r²SCAN+rVV10 predicts that Ag₂AlSnTe₄ in I4̄ has a volume of 32.9 Å³ per atom.

DFT-r2SCAN gives Mg₄RhZn₃ in P4/mmm a volume of 16.4 Å³ per atom.

As measured, MgCrO4·5H2O (P-1) has a volume of 9.14 Å³/atom (296 K, diffraction). r²SCAN+rVV10 predicts that MgCrO₄·5H₂O in P1̄ has a volume of 8.8 Å³ per atom.

DFT-r2SCAN predicts that Ti₆RhP₂ in P6̄2m has a volume of 15.2 Å³ per atom.

DFT-r2SCAN gives Y₆RuIn₂ in Pmm2 a volume of 27.9 Å³ per atom.

DFT-r2SCAN gives CeIrH4 in C2/c a volume of 10.8 Å³ per atom.

r²SCAN+rVV10 gives K2UPuSe4 in P2/m a volume of 30.1 Å³ per atom.

DFT-r2SCAN gives Ti₅Pd₉P₇ in Amm2 a volume of 14.5 Å³ per atom.

DFT-r2SCAN predicts that Li₃Sc₂AlS₆ in C2/m has a volume of 17.3 Å³ per atom.

r²SCAN+rVV10 predicts that K₃Np₃SnSe₈ in R3̄m has a volume of 31.3 Å³ per atom.

r²SCAN+rVV10 predicts that KNbBr₆ in F4̄3m has a volume of 34.5 Å³ per atom.

r²SCAN+rVV10 predicts that SrY₄Se₆ in Cmcm has a volume of 26.0 Å³ per atom.

r²SCAN+rVV10 gives Y2In3PaTe6 in C2/m a volume of 33.5 Å³ per atom.

DFT-r2SCAN predicts that Ru₃Rh in Pmm2 has a volume of 13.5 Å³ per atom.

r²SCAN+rVV10 predicts that Ba₂CeZnSe₅ in Cmc2₁ has a volume of 29.1 Å³ per atom.

r²SCAN+rVV10 predicts that Rb₂YP₂S₇ in C2 has a volume of 25.5 Å³ per atom.

DFT-r2SCAN predicts that MgCo₃Al₂ in P4/mmm has a volume of 12.0 Å³ per atom.

DFT-r2SCAN predicts that MgAg6Au in P4/mmm has a volume of 17.4 Å³ per atom.

DFT-r2SCAN gives La3CoRu in P21/m a volume of 25.4 Å³ per atom.

DFT-r2SCAN predicts that Mn₂ScSe₃ in C2/m has a volume of 20.2 Å³ per atom.

DFT-r2SCAN predicts that Y₆GaSn₂ in P6̄2m has a volume of 28.4 Å³ per atom.

DFT-r2SCAN predicts that Rh₃Ir in I4/mmm has a volume of 13.8 Å³ per atom.

DFT-r2SCAN predicts that CuCdF6 in R-3 has a volume of 12.8 Å³ per atom.

r²SCAN+rVV10 gives Mg2InBi2 in P21/m a volume of 27.7 Å³ per atom.

DFT-r2SCAN gives SrPd₄GaSn₂ in R3̄m a volume of 20.2 Å³ per atom.

r²SCAN+rVV10 gives C₁₄H₁₃F₃O₅ in P1̄ a volume of 9.1 Å³ per atom.

DFT-r2SCAN predicts that V₂CoPd₆ in Fmmm has a volume of 14.2 Å³ per atom.

DFT-r2SCAN predicts that Li₂NpSe₃ in Cmmm has a volume of 24.7 Å³ per atom.

In the lab, YZn5 (P6/mmm) shows a volume of 17.00 Å³/atom (diffraction). DFT-r2SCAN gives YZn5 in P63/mmc a volume of 16.7 Å³ per atom.

DFT-r2SCAN gives Yb2CdO2(SO4) in P-1 a volume of 14.6 Å³ per atom.

DFT-r2SCAN gives Ti5MoGa3 in P63/mcm a volume of 15.8 Å³ per atom.

r²SCAN+U predicts that K₃Cu₂HP₄O₁₄ in P1̄ has a volume of 13.5 Å³ per atom.